Calculated properties

1. Os4AlSi3 (I4/mmm): r2SCAN meta-GGA average volume per atom 12.8 Å³ per atom
2. ScGeAsO6 (P312): r2SCAN meta-GGA average volume per atom 10.3 Å³ per atom
3. antiperovskite Mn₃GaC: DFT (PBEsol) average volume per atom 10.6 Å³ per atom; vs experiment: volume 11.83 Å³/atom (diffraction)
4. NeArAs₄O₆ (Cm): vdW-DF3-opt2 average volume per atom 19.2 Å³ per atom
5. Eu₂NF₂ (P3m1): r2SCAN meta-GGA average volume per atom 15.9 Å³ per atom
6. vacancy-ordered double perovskite cesium hexabromoplatinate(IV): r2SCAN+rVV10 average volume per atom 33.0 Å³ per atom
7. Cu₂CdI₄ (I4̄2m): HSE06+D3 average volume per atom 31.1 Å³ per atom
8. Lu₂Ru₅B₄ (Fmmm): r2SCAN meta-GGA average volume per atom 13.3 Å³ per atom